formula & space group & system & functional & remark & result & lab value \\
\hline
TiMoCo₁₀ & R-3, No. 148 & - & SevenNet-l3i5 (machine-learned potential) & - & energy of formation -0.08 eV/atom & - \\
Ca₃FeNb₂O₉ & P-3m1, No. 164 & at a pressure of 6 GPa & hybrid DFT (HSE06) & - & theoretical band gap 0.00 eV & - \\
ScPt₅P & P4/mmm, No. 123 & - & DFT-PBEsol & - & lowest optical phonon at the zone centre (negative if imaginary) 78.50 cm⁻¹ & - \\
Sr₂CoPO₆ & Fm-3m, No. 225 & - & DFT-PBEsol & - & elastic constant C44 130.3 GPa; largest spin moment on one atom 2.823 μB; Poisson's ratio (Hill average) 0.272; longitudinal speed of sound in a polycrystal 7.270 km/s; transverse speed of sound in a polycrystal 4.071 km/s; elastic Debye temperature 616.9 K & - \\
Ba₂ZnBi₂ & Ibam, No. 72 & uniaxial [010] strain of +1.2% & hybrid DFT (HSE06) & - & lattice constant a 7.334 Å; lattice constant b 14.63 Å; lattice constant c 7.129 Å; density 6.583 g/cm³; mean distance to the nearest neighbour 3.088 Å; shortest distance from Ba to its first shell of neighbours 3.420 Å & Ba2ZnBi2 (Ibam): a = 7.28, b = 14.325, c = 7.089 Å (200 K, diffraction, on the paper's own axes) \\
MgZnGaAl₂ & I4mm, No. 107 & - & HSEsol & - & density of states within about 0.2 eV of the Fermi level 0.202 states/eV per atom & - \\
Ca₄SnTe₅ & I4/mmm, No. 139 & at a pressure of 6 GPa & hybrid DFT (HSE06) & - & theoretical band gap 0.72 eV & - \\
CrPt₉Ag₂ & P4/mmm, No. 123 & treated as non-magnetic & DFT-PBEsol & - & volume 14.9 Å³/atom & - \\
C₂H₈ClNOSi & P-1, No. 2 & - & r2SCAN+D3(BJ) & - & lattice constant b 6.362 Å; lattice constant c 8.658 Å; density 1.414 g/cm³; mean distance to the nearest neighbour 1.299 Å & - \\
C₂₀H₁₀N₂ & P-1, No. 2 & at a pressure of 1.5 GPa & r2SCAN+D4 & doubtful: the cell isn't fully relaxed & mean electron mass 2.38 m_e & - \\
Cr₂TiTaN₄ & Cm, No. 8 & - & PET-OMat-S (machine-learned potential) & without LO-TO splitting & top optical phonon 591 cm-1 & - \\
monoclinic Ba₂BiTaO₆ & - & uniaxial [100] strain of -1% & PET-MAD-S 1.6 (machine-learned potential) & - & energy relative to the unstrained cell 0.816 meV/atom; uniaxial stress, positive in tension -1.667 GPa & - \\
Na₃GaI₄ & I4/mmm, No. 139 & uniaxial [110] strain of +3% & DFT (LDA) & - & theoretical smallest direct gap 2.050 eV & - \\
Ir3Co & I4/mmm & -1% uniaxial strain along [001] & DFT (LDA) & - & net moment 0.00 μB/atom & - \\
BaMoSe₄ & I4₁/a, No. 88 & - & optPBE-vdW & - & hole mass (harmonic mean over directions) 1.012 m_e & - \\
CdHgZn₃O₅ & R3m, No. 160 & - & DFT (r2SCAN) & - & volume 13.7 Å³/atom & - \\